compound; space group; case; functional; remark; result; experimental value
InGaS3; R32; -; MACE-MPA-0 (machine-learned potential); -; V/N 20.7 A^3/atom; -
TaCu; R-3m; -; r²SCAN; -; "density of states within about 0.2 eV of the Fermi energy 0.722 states/eV per atom; mean Fermi velocity ⟨vF⟩ 5.596 10⁵ m/s"; -
Li2SrNb2O7; I4/mmm; under biaxial strain of -2% in the (001) plane; GGA-PBE; -; electron effective mass m* 0.42 m_0; -
Sn4SiGe3; P3m1; +3% equibiaxial strain in (0001), other strain components zero; HSEsol; -; theoretical band gap 0.00 eV; -
NbWMo2; Pm; under biaxial strain of -1.5% in the (001) plane; GGA-PBE; -; V/N 16.2 A^3/atom; -
VNbC2; R-3m; -; GGA-PBE; -; "density of states within about 0.2 eV of the Fermi energy 0.433 states/eV per atom; mean Fermi velocity ⟨vF⟩ 4.827 10⁵ m/s"; -
AlInN2; P-4m2; -; r²SCAN; -; mh* (harmonic average over directions) 0.387 m_0; -
In2GaP2As; Imm2; under biaxial strain of -0.75% in the (001) plane; GGA-PBE; -; "distance from In to its farthest first-shell neighbor 2.634 Å; strain along the (001) plane normal 0.728 %"; -
Pt5InAs; P4/mmm; +3% biaxial strain in the (100) plane; r2SCAN+rVV10; -; density of states within about 0.2 eV of the Fermi energy 0.237 states/eV per atom; -
PbSrTi2O6; Fm-3m; -; r²SCAN; -; electron effective mass m* 0.65 m_0; -
Cr2FeCoO6; R3; under biaxial strain of +0.5% in the (11-20) plane; GGA-PBEsol; -; V/N 9.4 A^3/atom; -
GeBiSbTe4; -; 2D slab; GGA-PBE; -; electron effective mass m* 0.11 m_0; -
PbZnTe2; R3m; -; GGA-PBE; doubtful: the cell is unstable against strain in DFT; "elastic constant C11 43.26 GPa; elastic constant C12 19.27 GPa; elastic constant C13 16.18 GPa; elastic constant C33 34.97 GPa; elastic constant C44 -6.46 GPa"; -
AgGaO2; P3m1; -; LDA; -; lowest zone-centre optic mode frequency (negative when imaginary) 16.94 cm-1; -
zinc-blende ZnSe; F-43m; +3.6% biaxial strain in the (001) plane, other dimensions held; GGA-PBEsol; -; electron effective mass m* 0.08 m_0; unstrained ZnSe (zincblende, F-43m): electron mass = 0.14 m_e (300 K)
ZrSnPtSe6; R3; under biaxial strain of -0.8% in the (0001) plane; HSE06@PBE; -; theoretical band gap 1.27 eV; -
beta-cristobalite SiO2; I-42d; -; GGA-PBEsol; doubtful: it includes the strain energy of another functional's geometry; formation energy from the elements -2.86 eV atom⁻¹; SiO2 (phase not stated): formation enthalpy = -910.9 kJ/mol (298 K)
TiO2-II; Pbcn; under biaxial strain of -1% in the (010) plane; PET-MAD-S 1.6+D3(BJ) (machine-learned potential); -; "energy relative to the unstrained structure 2.190 meV per atom; average in-plane stress (tensile positive) -3.532 GPa"; -
hexagonal MoP; -; under biaxial strain of -2.4% in the (0001) plane; SevenNet-l3i5 (machine-learned potential); -; lowest zone-centre optic mode frequency (negative when imaginary) 341.7 cm-1; -
ScInTe3; P3m1; -; LDA; -; formation energy from the elements -0.57 eV atom⁻¹; -
InGa2AlO6; R3; under biaxial strain of +1% in the (0001) plane; PW91; doubtful; mh* (harmonic average over directions) 1.862 m_0; -
β-Si3N4; P63/m; +2% uniaxial strain along [1-100]; GGA-PBEsol; -; theoretical minimum direct band gap 4.250 eV; unstrained Si3N4 (Fd-3m): band gap = 5.05 eV
MnFe7; P2/m; +3% equibiaxial strain in (001), other strain components zero; LDA; -; net magnetization 2.04 μB per atom; -
SnAl2; Immm; at 3 GPa; GGA-PBE; -; V/N 19.8 A^3/atom; -